First-principles data

SiP (P-3m1), -0.5% biaxial strain in the (0001) plane by r2SCAN+D3(BJ) (remark: without LO-TO splitting) → top zone-centre optical mode 566 cm^-1 [experiment: unstrained SiP (Cmc21): highest zone-centre phonon 554 cm⁻¹ (polarised Raman)]